compound; space group; case; theory; remark; result; lab value
tetragonal strontium titanate; -; -; PBE; -; mean atomic volume 12 A^3/atom; volume 11.84 Å³/atom (diffraction)
TaTiSi4; F222; at 16 GPa; AM05; -; density of electronic states g(E) within roughly 0.2 eV on either side of the Fermi level 0.239 states/eV per atom; -
RuWCN; P3m1; -; MS2; doubtful: it includes the strain energy of another functional's geometry; formation energy per atom 0.2 eV/atom; -
In3Lu; Pm-3m; -; PBE; -; bulk elastic modulus 55 GPa; -
ZrY2SiO7; Cm; -; r2SCAN; -; formation energy per atom -3.6 eV/atom; -
ZnMnTe2; R-3m; -; PBE; -; bulk elastic modulus 50 GPa; -
Mn2HgCd; Fm-3m; -; revTPSS; -; total magnetic moment per atom 0.0 μB per atom; -
WTi; Cmmm; +3% uniaxial strain along [010], other dimensions held; EAM (force field); without LO-TO splitting; highest optical phonon frequency at Γ 275 cm⁻¹; -
Bi5MnK4Rb2; Pmmn; -; PBE; -; mean atomic volume 44 A^3/atom; -
ZnCd2S2Se; Imm2; -; PW91; -; calculated E_g (direct) 1.147 eV; -
WMoN2; Cc; +1.5% biaxial strain in the (010) plane; r2SCAN; -; "longest Mo–neighbour distance in the first coordination sphere 2.270 angstrom; strain perpendicular to the (010) plane -1.266 %"; -
LaLiP2O7; I-4m2; -; LDA; -; "mass density 4.726 g/cm^3; ⟨d_NN⟩ 1.783 angstrom; lattice parameter a 3.330 angstrom; lattice parameter c 20.27 angstrom; ⟨d⟩ from the P site to its 6 NNs 1.832 angstrom"; -
Na2SiO3; Cmc21; -; PBEsol; -; formation energy per atom -2.4 eV/atom; formation enthalpy -1528 kJ/mol (crystalline state)
Zn3Mg4O7; Cm; +1.5% uniaxial strain along [001]; rigid-ion Morse (force field); -; "energy difference ΔE with respect to the unstrained lattice 1.801 meV atom⁻¹; uniaxial stress (+ tensile, − compressive) 4.191 GPa"; -
titanium monosulfide; P-6m2; +1% uniaxial strain along [0001]; PET-OMAD-S (machine-learned potential); -; mean atomic volume 14 A^3/atom; unstrained TiS (R-3m): volume 14.86 Å³/atom (diffraction)
Tl2Ba2CuO6; Cmce; -; PBE; -; longest Tl–neighbour distance in the first coordination sphere 2.082 angstrom; -
cobalt tantalate; C2/m; -; PBEsol; -; mean atomic volume 12 A^3/atom; CoTa2O6 (P42/mnm): volume 11.43 Å³/atom (diffraction)
Sn5Si3; P3m1; -; GFN1-xTB (tight binding); -; mean atomic volume 29 A^3/atom; -
TiCuBaO4; I4mm; at 8 GPa; PBEsol; -; change in cell volume -4.726 %; -
W2LiNaO4; C2/m; +1.5% uniaxial strain along [010]; PET-OMat-S (machine-learned potential); -; mean atomic volume 11 A^3/atom; -
LaLi3; Fm-3m; -; PET-MAD-S 1.6 (machine-learned potential); -; mean atomic volume 25 A^3/atom; -
Sn2ScKO6; P4/mmm; -; AM05; -; hole effective mass (harmonic mean over directions) 1.434 m_e; -
cubic double perovskite BYNO; -; -0.5% biaxial strain in the (111) plane; PET-MAD-S 1.6+D3(BJ) (machine-learned potential); without LO-TO splitting; highest optical phonon frequency at Γ 802 cm⁻¹; unstrained Ba2YNbO6 (Fm-3m): highest zone-centre phonon 806 cm⁻¹ (powder, Raman)
TiZrNbN3; P3m1; -; PBEsol; -; "mass density 7.228 g/cm^3; ⟨d_NN⟩ 2.170 angstrom; lattice parameter a 3.095 angstrom; lattice parameter c 7.588 angstrom"; -